PET-OMat-S (machine-learned potential) predicts that W₂NbCrN₄ (P3m1) has a heat of formation of -0.55 eV/atom.

PET-OMat-S (machine-learned potential) gives IrRu₂Ni (P6̄m2) a heat of formation of 0.08 eV/atom.

rev-vdW-DF2 gives ordered W₀.₂₅Mo₀.₇₅Te₂ (Pm) a heat of formation of -0.20 eV/atom.

DFT (PBE) predicts that TiVGe₂Si₂ (F222) (remark: doubtful: it includes the strain energy of another functional's geometry) has a heat of formation of -0.36 eV/atom.

SevenNet-0+D3(BJ) (machine-learned potential) gives NaLaTi₂O₆ (sodium lanthanum titanate) (Amm2) a heat of formation of -3.15 eV/atom.

Measurements on GeF2 (P212121) find a formation enthalpy of -157.35 kcal/mol (298 K). rev-vdW-DF2 predicts that GeF₂ (germanium difluoride) (Pnma) has a heat of formation of -2.17 eV/atom.

Measurements on Si3N4 (P31c) find a formation enthalpy of -1.227 eV/atom (powder, 298.15 K, fluorine combustion calorimetry). PET-MAD-S 1.6 (machine-learned potential) gives α-silicon nitride a heat of formation of -1.30 eV/atom.

PET-MAD-S 1.6 (machine-learned potential) predicts that AgBeN (P2₁/c) has a heat of formation of -0.25 eV/atom.

DFT (PBEsol) predicts that CsNbO₃ (cesium niobate) (Amm2) has a heat of formation of -2.48 eV/atom.

WC predicts that Sr₂HfTiO₆ (I4/m) (remark: doubtful: it includes the strain energy of another functional's geometry) has a heat of formation of -3.32 eV/atom.

DFT (PBEsol) gives BaSr₇Zn₄S₁₂ (Pm) a heat of formation of -1.74 eV/atom.

DFT (LDA) predicts that Pb₃C₂Ge (I4̄m2) has a heat of formation of 0.79 eV/atom.

DFT (r2SCAN) predicts that TiMoNi₂Si₂ (Pmc2₁) (remark: doubtful: it includes the strain energy of another functional's geometry) has a heat of formation of -0.70 eV/atom.

PBE+D3(BJ) predicts that MoReSSe₃ (P3m1) has a heat of formation of -0.45 eV/atom.

DFT (r2SCAN) predicts that GeBiSbTe₄ (Cm) (remark: doubtful: it includes the strain energy of another functional's geometry) has a heat of formation of -0.13 eV/atom.

PBE+D3(BJ) gives PrBiTe₂Cl₂ (P4mm) a heat of formation of -1.27 eV/atom.

DFT (PBEsol) gives Sr₂MnTeO₆ (C2/m) a heat of formation of -2.09 eV/atom.

DFT (PBE) gives KCu₄O₃ (P4/mmm) (remark: doubtful: it includes the strain energy of another functional's geometry) a heat of formation of -0.34 eV/atom.

LAK predicts that VMoAs₂ (P3m1) (remark: doubtful: it includes the strain energy of another functional's geometry) has a heat of formation of -0.29 eV/atom.

SCAN predicts that Ta₂InC (P6₃/mmc) (remark: doubtful: it includes the strain energy of another functional's geometry) has a heat of formation of -0.42 eV/atom.

PBE+SOC predicts that HfTiC2 (Pmmn) (remark: doubtful: it includes the strain energy of another functional's geometry) has a heat of formation of -0.89 eV/atom.

PW91 predicts that Zn₆SSe₅ (C2/m) has a heat of formation of -0.48 eV/atom.

DFT (r2SCAN) gives HgBe3S2Se2 (Pmm2) a heat of formation of -0.79 eV/atom.

PET-OMat-S (machine-learned potential) predicts that Ag₃Au₃Sn₂ (R3m) has a heat of formation of -0.02 eV/atom.

PET-MAD-S 1.6 (machine-learned potential) predicts that ordered ZnS₀.₅Se₀.₅ (R3̄m) has a heat of formation of -0.62 eV/atom.

PBE+U predicts that Sr₂ScMn₃O₇ (Pmmm) has a heat of formation of -2.59 eV/atom.

PBE+D3(BJ) predicts that ordered GaSe₀.₅S₀.₅ (P6₃mc) has a heat of formation of -0.64 eV/atom.

DFT (PBEsol) predicts that ordered AlP₀.₅As₀.₅ (Pmn2₁) has a heat of formation of -0.50 eV/atom.

DFT (r2SCAN) gives Hf₂N₂O (Cmc2₁) a heat of formation of -2.22 eV/atom.

rev-vdW-DF2 predicts that ordered Sn₀.₂₅Ge₀.₇₅S (Pm) has a heat of formation of -0.44 eV/atom.

MACE-MPA-0 (machine-learned potential) predicts that TaVCo₄ (F4̄3m) has a heat of formation of -0.12 eV/atom.

PET-OMat-S (machine-learned potential) predicts that ZrPt₂NiSi₄ (Pm) has a heat of formation of -0.50 eV/atom.